| formula | symmetry | case | method | remark | result | expt. |
|---|---|---|---|---|---|---|
| ordered Ga0.2Al0.8Sb0.6As0.4 | R3m, #160 | - | HSE | - | calculated min. direct gap 0.599 eV | - |
| Hf2PtPd | Cmmm | - | GGA-PBEsol | doubtful: it relaxed to a cell whose proportions differ from the given one's by over 8% | bulk modulus 185 GPa | - |
| ordered PtS0.75Se0.75Te0.5 | P3m1, #156 | in the Hf4S3Se3Te2 lattice | r2SCAN+rVV10 | - | mean distance to the closest neighbouring atom 2.510 Å; average distance from the Pt site to the atoms in its nearest-neighbour shell 2.511 Å | - |
| ordered Mg0.5Zn0.5Sc2O4 | R3m, #160 | - | PET-MAD-S 1.6 (machine-learned potential) | - | G_Hill 72.13 GPa; VRH Young's modulus 188.0 GPa; c11 279.9 GPa; c12 112.8 GPa; c13 99.46 GPa; c33 251.4 GPa | - |
| TaTi3Si4 | Pm, #6 | - | HSEsol | - | average volume per atom 14.4 Å3/atom | - |
| SbNbO4 | Cmc21, #36 | biaxially strained by +1.6% in the (001) plane | SG4 | - | average volume per atom 14.0 Å3/atom | unstrained SbNbO4 (Pna21): volume = 13.47 Å³/atom (diffraction) |
| BaCu2TiS3Se | P1, #1 | - | r²SCAN | - | frequency of the lowest Γ-point optical mode (negative values denote imaginary frequencies) 46.34 1/cm | - |
| Zr2TiSnS6Se2 | Cm, #8 | - | r2SCAN+D3(BJ) | - | average distance from Ti to its 6 nearest neighbors 2.526 Å; average distance from Sn to its 6 nearest neighbors 2.626 Å | - |
| Na3Ag2AuF6 | C2/m, #12 | - | PET-MAD-S 1.6 (machine-learned potential) | - | average volume per atom 15.0 Å3/atom | - |
| ordered AlP0.5Sb0.5 | Pmc21, #26 | under 4 GPa pressure | HSE | - | calculated electronic band gap 1.44 eV | - |
| ordered ZnS0.5Se0.5 | I-42d, #122 | biaxially strained by +1% in the (110) plane | r2SCAN+D4 | - | average volume per atom 21.1 Å3/atom | - |
| La2YCuO6 | P2/m, #10 | - | r²SCAN | - | calculated electronic band gap 1.06 eV | - |
| SrPdP | P63/mmc | - | HSE03+SOC | - | calculated electronic band gap 0.00 eV | - |
| CaIn2O4 | P21/m, #11 | - | GGA-PBEsol | - | speed of sound (shear waves, polycrystal) 2.626 km s⁻¹; Debye temperature from elastic constants 362.9 K | - |
| VCo3Al2 | P4/mmm | +2.4% uniaxial strain along [001] | r²SCAN | doubtful: the cells may be in different spin or electronic states, so their differences needn't come from the stated change | frequency of the lowest Γ-point optical mode (negative values denote imaginary frequencies) 156.7 1/cm | - |
| HgSnCl6 | R-3, #148 | - | r²SCAN | - | harmonic mean of the directional hole effective masses 1.628 m_0 | - |